Simulation summary

In experiments on CsPbF3 (R3c), the volume is 21.84 Å³/atom (diffraction). rhombohedral CsPbF3 was studied in DFT-PBE, where its average volume per atom equals 23.2 Å3/atom.
HfZr3O8 (space group P-42m) (-3% isotropic strain within the (110) plane) was studied in r²SCAN+D3(BJ), where its average volume per atom equals 10.9 Å3/atom.
Within rev-vdW-DF2, Ge2BiSb3Te8 (space group Pm) (-1% isotropic strain within the (001) plane) is found to have a longest Ge–X distance (X = first-shell neighbor) of 2.861 Å and a strain perpendicular to the (001) plane of 1.149 %.
Within DFT-PBEsol, Li2H6SeSO10 (space group P1) (under biaxial strain of +1.6% in the (010) plane, other dimensions fixed) (remark: doubtful) is found to have a direction-averaged hole mass mh (harmonic mean) of 4.825 m₀.